DFT (r2SCAN) predicts that monoclinic RaPtSi [P21/c] has a formation energy from the elements of -0.89 eV atom⁻¹.
DFT (r2SCAN) gives zinc-blende beryllium selenide [F-43m] a total magnetic moment per atom of 0.00 Bohr magnetons per atom.
hybrid DFT (HSE06) gives PbTi2SnO6 [P-1] a calculated smallest valence-to-conduction band separation at the same k-point of 2.74 eV.
r²SCAN+rVV10 predicts that the (010) surface of SrPt [Cmcm] has a WF of 2.68 eV.
learned potential, on a structure that it relaxed and DFT didn't predicts that a (10-10)-oriented C14 YRu2 surface has an adsorption energy of atomic nitrogen with the structure optimized and evaluated by a machine-learning potential of -1.57 eV, an adsorption energy of atomic oxygen with the structure optimized and evaluated by a machine-learning potential of -2.30 eV and a ΔE_ads(N*) − ΔE_ads(O*) (MLFF energies, MLFF-optimised structures) of 0.72 eV.
DFT (r2SCAN) gives a (10-14)-oriented α-sodium aluminate surface a surface formation energy of 0.86 J/m².
DFT (PBE) predicts that tetragonal BaRuGe [P4/nmm] has a total magnetic moment per atom of 0.00 Bohr magnetons per atom.
r²SCAN+rVV10 predicts that the (110) surface of LuIrBi [F-43m] has a WF of 3.97 eV.
DFT (r2SCAN) gives hexagonal RbScO2 [P63/mmc] a V/N of 14.6 Å³/atom. Experiment gives it a volume of 14.63 Å³/atom (diffraction).
DFT-LDA gives tetragonal Mg4Ir2Pt [I4/mmm] a V/N of 15.0 Å³/atom.
DFT (r2SCAN) gives orthorhombic HfNb2B4 [Immm] a formation energy from the elements of -0.93 eV atom⁻¹.
hybrid DFT (HSE06) gives rhombohedral lithium zinc vanadate (LiZnVO4) [R3] a calculated smallest valence-to-conduction band separation at the same k-point of 5.08 eV.
RPBE gives a (001)-oriented orthorhombic Mn3Fe6Ga3Ge2 surface [Amm2] an E_ads(N) from RPBE of -0.18 eV, an E_ads(O) from RPBE of 0.09 eV and a RPBE adsorption energy difference E_ads(N) − E_ads(O) of -0.26 eV.
r²SCAN+rVV10 gives the (001) surface of MnP-type PdGe [Pnma] (remark: perhaps lowered by a distortion) a surface formation energy of 1.31 J/m².
r²SCAN gives Si grown at 1125 °C and doped with Ga to 10^20.7 cm⁻³ a base-10 logarithm of the hole concentration per cm³ of 20.70, an acceptor ionization energy of 0.0398 eV, a log₁₀ of the concentration of compensating charges in cm⁻³ of 15.73 and a solute supersaturation Δμ of 0.178 eV.
r²SCAN+rVV10 predicts that trigonal AgSnSb2Te5 [P3m1] has a crystal density of 6.84 g cm⁻³, an E_coh of 2.84 eV atom⁻¹ and a DOS at the Fermi level of 0.484 per eV per atom.
PBEsol gives Si: the Si(001) surface with 1 B, 2 Cl and 1 H added, structure 5feb51 an E_rel (start = 0) of 0.44 eV.
hybrid DFT (HSE06) gives orthorhombic Ba2ZnF6 [Cmce] a calculated smallest valence-to-conduction band separation at the same k-point of 7.42 eV.
r²SCAN+rVV10 gives orthorhombic cesium copper tribromide (CsCuBr3) [C2221] a crystal density of 4.88 g cm⁻³.
r²SCAN+rVV10 predicts that monoclinic ordered Sn0.5Ge0.5S2 [C2/m] has a V/N of 23.1 Å³/atom.
HSE06+D3 gives tetragonal CsLiO [P4/nmm] a total magnetic moment per atom of 0.00 Bohr magnetons per atom.
DFT (r2SCAN) predicts that orthorhombic Ca3GeO5 [Pmn21] has a crystal density of 3.49 g cm⁻³ and an E_coh of 5.56 eV atom⁻¹. Measurements on Ca3GeO5 (triclinic, P-1) find a density of 3.55 g/cm³.
PET-MAD, on a structure that it relaxed and DFT didn't predicts that a (10-11)-oriented hexagonal RhIrB2 surface [P-6m2] has an adsorption energy of atomic nitrogen with the structure optimized and evaluated by a machine-learning potential of -1.06 eV, an adsorption energy of atomic oxygen with the structure optimized and evaluated by a machine-learning potential of -1.28 eV and a ΔE_ads(N*) − ΔE_ads(O*) (MLFF energies, MLFF-optimised structures) of 0.23 eV.
DFT (PBEsol) gives rhombohedral Sr3MgSnO6 [R-3c] a crystal density of 5.40 g cm⁻³.